Calculated properties

We ran r²SCAN+rVV10 on La6RhSe3S2 (C2/m) and found that its average volume per atom is 27.0 Å^3/atom.
We ran DFT-r2SCAN on Ag6Au5Sb (Immm) and found that its average volume per atom is 18.0 Å^3/atom.
We ran r²SCAN+rVV10 on C15H10BF2NO (P-1) and found that its average volume per atom is 9.1 Å^3/atom.
When PdSe2O5 (C2/c) is calculated with r²SCAN+rVV10, the average volume per atom is 14.3 Å^3/atom. Measurements on it find a volume of 14.49 Å³/atom (193 K, diffraction).